| Formula | Symmetry | System | Method | Result | experiment |
|---|---|---|---|---|---|
| wurtzite aluminum antimonide | - | ε_[0001] = -0.75%, uniaxial | revPBE+D3(BJ) | cell volume per atom 28 Å³ per atom | unstrained AlSb (F-43m): volume 28.86 Å³/atom (diffraction) |
| gallium(II) selenide | - | freestanding sheet, strained +0.8% along both in-plane axes | HSE06@PBE | E_vac − E_CBM 3.5 eV | - |
| MoTiN2 | P-3m1, no. 164 | - | PET-OMat-S (machine-learned potential) | polycrystalline shear wave velocity 5.026 km/s; Debye characteristic temperature from elastic data 772.8 K | - |
| Ba2FeNbO6 | P4/mmm | +3.6% shear strain between [100] and [001] | PBE | mean nearest-neighbour (NN) spacing 2.148 Å; smallest first-neighbour distance of oxygen 1.972 Å; longest center-to-vertex distance in the O coordination polyhedron 2.016 Å | - |